Computed values

r2SCAN run on B1 silver(I) chloride finished: density = 5.595 g/cm3, nearest-neighbor distance averaged over all atoms = 2.771 Å, cell parameter a = 5.541 Å, shortest Ag nearest-neighbor distance = 2.771 Å; vs observed: density = 5.56 g/cm³ (single crystal, 293 K), a = 5.547 Å (sodium chloride structure)
LDA run on rutile titania finished: low-frequency dielectric constant = 179.2; vs observed: static permittivity = 100 (rutile, 298 K)
PBE+D3(BJ) run on antimony triiodide (space group P-31m, No. 162) finished: formation enthalpy = -0.67 eV per atom; vs observed: SbI3 (R-3): formation enthalpy = -100.4 kJ/mol, or -0.2601 eV/atom (298 K)
PBE+U run on Fe3Mn4KO12 (space group Im-3, No. 204) finished: magnetic moment = 0.05 μB/atom
PBE+D3(BJ) run on 4H-gallium(II) selenide finished: cell parameter a = 3.772 Å, unit cell dimension c = 31.82 Å, density = 5.038 g/cm3, nearest-neighbor distance averaged over all atoms = 2.459 Å; vs observed: a = 3.755, c = 31.99 Å (δ, single crystal, X-ray diffraction); GaSe (hexagonal, layered): density = 5.03 g/cm³
PBEsol run on β-Sn3N4 (space group P63/m) finished: formation enthalpy = 0.20 eV per atom
PBE run on NiMgGe (space group Pnma, No. 62) finished: cell parameter a = 6.467 Å, lattice parameter b = 4.085 Å, unit cell dimension c = 6.951 Å; vs observed: a = 6.474, b = 4.072, c = 6.943 Å (293 K, diffraction, on the paper's own axes)
PBE run on MgCdZnS3 (space group P3m1) (remark: without LO-TO splitting) finished: maximum zone-center phonon frequency (no LO-TO splitting) = 358 1/cm